{"compound": "HgCdSeTe", "space_group": "P3m1", "system": "-1% axial strain in the [0001] direction", "method": "PBE+D3(BJ)", "calculated energy gap [eV]": 0.00}
{"compound": "Zn₃MgHg₂Se₆", "space_group": "Cm", "method": "HSE06@PBE", "calculated energy gap [eV]": 1.47}
{"compound": "RuSrO₃", "space_group": "I4/mcm", "system": "(110) biaxial strain, ε = +1.5%", "observed": "unstrained RuSrO3 (Pnma): band gap = 0 eV (a metal, no gap)", "method": "DFT-r2SCAN", "calculated energy gap [eV]": 0.00}
{"compound": "HfSSe", "space_group": "P3m1", "system": "P3m1 configuration, 25% heteroatomic pairs", "method": "WC", "calculated energy gap [eV]": 0.25}
{"compound": "BiPbAu₄", "space_group": "F4̄3m", "system": "(001) biaxial strain, ε = -0.8%", "method": "DFT-PBE", "calculated energy gap [eV]": 0.00}
{"compound": "ordered Sc₀.₅In₀.₅N", "space_group": "Cm", "system": "-2.25% axial strain in the [010] direction", "method": "DFT-r2SCAN", "calculated energy gap [eV]": 1.75}
{"compound": "orthorhombic TiBaO₃", "system": "(100) biaxial strain, ε = +1.2%", "observed": "TiBaO3 (P4mm): band gap = 3.3 eV (n-type)", "method": "DFT-HSE06", "calculated energy gap [eV]": 3.99}
{"compound": "TeSe", "space_group": "P4/mmm", "observed": "Se0.5Te0.5 (alloy, P3121): optical gap = 0.75 eV (approximate, nominal composition, optical absorption)", "method": "LDA (VWN)", "calculated energy gap [eV]": 0.00}
{"compound": "AlAgTe₂", "space_group": "R3m", "observed": "AlAgTe2 (I-42d): band gap = 2.27 eV (300 K, room-temperature measurement quoted from Tell et al.)", "method": "rev-vdW-DF2", "calculated energy gap [eV]": 0.00}
{"compound": "ordered Ga₀.₂₅Al₀.₇₅N", "space_group": "Cm", "observed": "Ga0.25Al0.75N (alloy, wurtzite, P63mc): band gap = 5.25 eV (film, 300 K, deep-UV photoluminescence)", "method": "HSE06@PBE", "calculated energy gap [eV]": 4.85}
{"compound": "ordered NiGe₀.₅Si₀.₅", "space_group": "Pmn2₁", "system": "+2.4% axial strain in the [001] direction", "method": "DFT-PBE", "calculated energy gap [eV]": 0.00}
{"compound": "TiSiO4", "space_group": "P2", "system": "-1.6% uniaxial strain along [010]", "method": "DFT-PBEsol", "calculated energy gap [eV]": 4.02}
{"compound": "ordered Ga₀.₅Al₀.₅N", "space_group": "P3m1", "system": "under biaxial strain of +1% in the (0001) plane, other dimensions fixed", "method": "HSE06@PBE", "calculated energy gap [eV]": 3.97}
{"compound": "Pb₂BiLiO₆", "space_group": "R3", "method": "GLLB-SC", "calculated energy gap [eV]": 1.45}
{"compound": "ScNaZr2O6", "space_group": "I-42m", "method": "optB88-vdW", "calculated energy gap [eV]": 3.06}
{"compound": "La₂O₃", "space_group": "Pbcn", "observed": "La2O3 (P-3m1): band gap = 5.5 eV (optical edge)", "method": "DFT-PBE", "calculated energy gap [eV]": 3.98}